First-principles data

At the PET-OMat-S (machine-learned potential) level, AgCr4MnSe8 in F-43m, cubic (remark: without LO-TO splitting) shows a highest phonon wavenumber at q = 0 (without LO–TO splitting) of 276 cm⁻¹.
According to DFT-r2SCAN, Mn4NiIr3 in I4/mmm, tetragonal has a density of states within about 0.2 eV of the Fermi energy of 0.523 states/eV per atom, an electron spin polarization in an energy window around EF of 95.30 %, a largest on-site spin moment of 3.756 Bohr magnetons and a mL (most magnetic element) of 0.056 Bohr magnetons.
According to DFT-PBEsol, VCrNi12In2 in I4/mmm, tetragonal has a density of states within about 0.4 eV of the Fermi energy of 0.850 states/eV per atom, an electron spin polarization in an energy window around EF of 22.03 % and a largest on-site spin moment of 1.259 Bohr magnetons.
According to DFT-PBEsol, RuFe8 in I4/mmm, tetragonal (remark: doubtful) has an E_f of 0.1 eV/atom.
According to MACE-MPA-0 (machine-learned potential), Ba2Mo2NO5 in P4/mmm, tetragonal has a softest optical mode frequency at q = 0 (negative if unstable) of 69.41 cm⁻¹.
At the DFT-PBEsol level, Sb2Ga2STe5 in Cm, monoclinic shows an E_f of -0.1 eV/atom.
At the SCAN+rVV10 level, PbSrSc4O8 in P-31m, trigonal shows a conduction-band effective mass of 1.68 m0.
At the PET-OMat-S (machine-learned potential) level, Ga4Al3N3As4 in Imm2 (+1% biaxial strain in the (010) plane) shows an atomic volume of 18 Å³/atom.
According to PET-OMat-S (machine-learned potential), MgTaBi in P4/nmm, tetragonal has an E_f of 0.1 eV/atom.
At the DFT-r2SCAN level, TiPtIn in P-62m shows a density of states within about 0.2 eV of the Fermi energy of 0.383 states/eV per atom, an electron spin polarization in an energy window around EF of 30.64 % and a largest on-site spin moment of 0.318 Bohr magnetons.
According to DFT-r2SCAN, LiMgPdSn in P4/nmm, tetragonal has a crystal density of 6.199 g/cc and an average distance from each atom to its closest neighbor of 2.767 Å.
According to DFT-PBEsol, Ag2LaSbTe3S in Pm, monoclinic (in the Na2LaSbTe3S lattice) has a harmonic mean of the directional hole effective masses of 0.316 m0.
At the DFT-PBEsol level, Mg2Hg2S3Te in R3m, rhombohedral shows an E_f of -0.6 eV/atom.
According to DFT-r2SCAN, strontium orthovanadate in C2, monoclinic (+1.6% (001) biaxial strain, out-of-plane dimension fixed) (remark: doubtful) has a conduction-band effective mass of 2.27 m0.
At the GW (G₀W₀@HSE06) level, NbOBr2I in C2 shows a theoretical VBM–CBM gap of 2.8 eV.
At the HISS level, HfZr3Co4Pt4In4 in P-43m, cubic (two-up, two-down spin sequence) shows a density of states within about 0.4 eV of the Fermi energy of 0.153 states/eV per atom and a largest on-site spin moment of 1.906 Bohr magnetons.
At the rigid-ion Morse (force field) level, Ca4SnSiO8 in Cmmm, orthorhombic shows a softest optical mode frequency at q = 0 (negative if unstable) of -139.5 cm⁻¹.
According to DFT (LDA), Pt3CuZn4 in Cmcm, orthorhombic (remark: doubtful: it includes the strain energy of another functional's geometry) has an E_f of -0.5 eV/atom.
According to DFT-PBEsol, ErB2C in Pmma, orthorhombic has an E_f of -0.5 eV/atom.
According to DFT-PBEsol, CoNi3Pd4 in R3m, rhombohedral (in the CoNi3Cu4 lattice) has a density of states within about 0.2 eV of the Fermi energy of 1.243 states/eV per atom, an electron spin polarization in an energy window around EF of -57.76 % and a largest on-site spin moment of 1.782 Bohr magnetons.
At the DFT-r2SCAN level, BaPdAuGa in R3m shows a crystal density of 8.579 g/cc, an average distance from each atom to its closest neighbor of 2.818 Å, a cell parameter a of 4.484 Å, a length of lattice vector c of 17.02 Å and an average Au-site bond length (6 nearest neighbors) of 2.745 Å.
Experimentally, unstrained NbO2 (I41/a) has a volume of 11.69 Å³/atom (diffraction). According to rev-vdW-DF2, distorted-rutile niobium(IV) oxide in I4_1/a, tetragonal ((001)-plane biaxial strain: -1%) has an atomic volume of 12 Å³/atom.
At the DFT-HSE06 level, Heusler MnPd2In ((001)-plane biaxial strain: +3%) shows a magnetization M of 1.2 μB/atom.
According to MACE-MPA-0 (machine-learned potential), Ta2NbMo3 in I4/mmm, tetragonal ((001)-plane biaxial strain: -1.5%) has an atomic volume of 17 Å³/atom.
According to N12, Sr8CuN4 in R-3m, rhombohedral has an atomic volume of 28 Å³/atom.
According to DFT-r2SCAN, Pd6CoAl2 in Fmmm, orthorhombic ((001)-plane biaxial strain: +1%) (remark: doubtful: the cells may be in different spin or electronic states, so their differences needn't come from the stated change) has a density of states within about 0.2 eV of the Fermi energy of 0.521 states/eV per atom, an electron spin polarization in an energy window around EF of -44.16 % and a largest on-site spin moment of 2.085 Bohr magnetons.
At the HSE06+D3 level, FeGaI6 in Cm, monoclinic (under 1 GPa) shows a magnetization M of 0.6 μB/atom.
At the DFT-r2SCAN level, Be2ZnS2Se in Cmc2_1, orthorhombic shows an atomic volume of 17 Å³/atom.
At the DFT-PBEsol level, CdSc2O4 in Fd-3m, cubic (under 4 GPa) shows a harmonic mean of the directional hole effective masses of 0.856 m0, an isotropic shear modulus μ (Hill approximation) of 55.11 GPa, a Hill-averaged Young's modulus of 149.3 GPa, an elastic stiffness coefficient c11 of 216.9 GPa and an elastic stiffness coefficient c12 of 148.0 GPa.
At the SevenNet-0+D3(BJ) (machine-learned potential) level, Ag2InF5 in Cmcm (remark: without LO-TO splitting) shows a highest phonon wavenumber at q = 0 (without LO–TO splitting) of 473 cm⁻¹.
At the DFT-PBEsol level, SnCd3Se4 in P2/c, monoclinic shows an E_f of -0.5 eV/atom.
According to v2-sregTM, NbV7B8 in C2 (+3% biaxial strain in the (001) plane, other dimensions held) has a density of states within about 0.4 eV of the Fermi energy of 0.393 states/eV per atom.